Q: What does PBE give for InNaTe$_2$ [#140]?
A: The E$_f$ is -0.63 eV per atom.

Measurements on unstrained NiPS3 (C2/m) find a band gap of 1.6 eV. Measurements on unstrained NiPS3 (monoclinic layered honeycomb, C2/m) find an ordered moment of 1.05 μB (for Ni, quoted from earlier experiment).
Q: What does HSE06 give for NiPS$_3$ (nickel thiophosphate) [#12] (biaxial ε$_∥$ = -0.5%, (001) plane)?
A: The calculated E$_g$^dir is 2.957 eV and the maximum spin magnetic moment on a single atom is 1.458 Bohr magnetons.

Task: estimate the PBE result for In2GaAlAs4 [Pmm2, #25].
Answer: cell length a 4.211 angstrom, b-axis length 4.214 angstrom, unit cell dimension c 11.95 angstrom, crystallographic density D$_x$ 4.903 g/cm³, mean nearest-neighbour (NN) spacing 2.563 angstrom and distance from indium to the closest atom in its first coordination shell 2.646 angstrom

Q: What does r2SCAN+rVV10 give for EuTe [Fm-3m]?
A: The net magnetization is 3.50 μ_B/atom.